First-principles data

We ran PBEsol on Pb$_{3}$SiC in Cm and found that its volume is 25.4 Å³/atom.
When SnPbS$_{2}$ in Amm2 is calculated with rVV10, the volume is 26.1 Å³/atom.
We ran r2SCAN on Ni$_{2}$Rh$_{5}$Hf in I4/mmm and found that its volume is 13.7 Å³/atom.
When WRu$_{2}$VN$_{4}$ in P3m1 is calculated with PET-OMat-S (machine-learned potential), the volume is 9.9 Å³/atom.
When PdNi6Sn4 in P3m1 is calculated with r2SCAN, the volume is 15.0 Å³/atom.
When Al2MgO4 (Fd-3m) is measured, the volume is 9.87 Å³/atom (diffraction). When Al$_{2}$MgO$_{4}$ in R3m is calculated with rigid-ion Morse (force field), the volume is 9.4 Å³/atom.
In experiments on SnS (Pnma), the volume is 24.31 Å³/atom (diffraction). When SnS in P6$_{3}$/mmc is calculated with r2SCAN-L, the volume is 25.0 Å³/atom.
Experimentally, C4H6I2N2Zn (Cmcm) at ambient pressure has a volume of 17.37 Å³/atom (220 K, diffraction). We ran rVV10 on C4H6I2N2Zn in Cmcm (at 2 GPa) and found that its volume is 14.7 Å³/atom.
When N in P6$_{3}$/mmc (+2% biaxial strain in the (0001) plane) is calculated with HSE06+D3 (remark: doubtful: two programs disagree under rev-vdW-DF2), the volume is 22.2 Å³/atom.
We ran PBEsol on Ba2FeNbO6 in P4/mmm (started as P4/mmm) and found that its volume is 13.0 Å³/atom.
When Sr3Ga2Cu2O5Se2 in I4/mmm is calculated with BEEF-vdW, the volume is 15.7 Å³/atom.
When Al$_{2}$CdSiO$_{6}$ in R3 is calculated with MACE-MPA-0 (machine-learned potential), the volume is 9.7 Å³/atom.
When Rh5Pt in Cmmm is calculated with r2SCAN+rVV10, the volume is 13.8 Å³/atom.
We ran PET-OMat-S (machine-learned potential) on NiPt$_{4}$ in I4/mmm and found that its volume is 14.7 Å³/atom.
We ran rVV10 on C$_{7}$H$_{7}$IN$_{2}$O in P$\bar{1}$ (at 2 GPa) and found that its volume is 10.1 Å³/atom.
As measured, unstrained SnO (P4/nmm) has a volume of 17.46 Å³/atom (diffraction). We ran SCAN+rVV10 on SnO in Pca2$_{1}$ (-1.5% uniaxial strain along [100]) and found that its volume is 18.5 Å³/atom.
When SnGe$_{2}$S$_{3}$ in P2$_{1}$/m is calculated with rev-vdW-DF2, the volume is 22.9 Å³/atom.
When Mn$_{3}$HgSe$_{3}$Te in P3m1 (spins ferromagnetic) is calculated with r2SCAN, the volume is 28.1 Å³/atom.
We ran PBEsol on Hf4Mn in Ibam (-0.5% biaxial strain in the (001) plane) and found that its volume is 19.4 Å³/atom.
We ran vdW-DF2 on BiPb$_{4}$SbBr$_{2}$ in P2/m and found that its volume is 38.4 Å³/atom.
We ran GAM on Al$_{6}$Cu$_{2}$IrPt in P3m1 and found that its volume is 15.5 Å³/atom.
When Hf4C2AsS in P-6m2 (-0.5% uniaxial strain along [0001]) is calculated with r2SCAN, the volume is 15.2 Å³/atom.
In experiments on C30H32N2O2 (P-1) at ambient pressure, the volume is 9.14 Å³/atom (293 K, diffraction). We ran PET-MAD-S 1.6+D3(BJ) (machine-learned potential) on C$_{30}$H$_{32}$N$_{2}$O$_{2}$ in P$\bar{1}$ (at 4 GPa) and found that its volume is 7.1 Å³/atom.
We ran PET-OMAD-S (machine-learned potential) on Al$_{2}$Rh$_{3}$IrW$_{2}$ in Amm2 and found that its volume is 13.9 Å³/atom.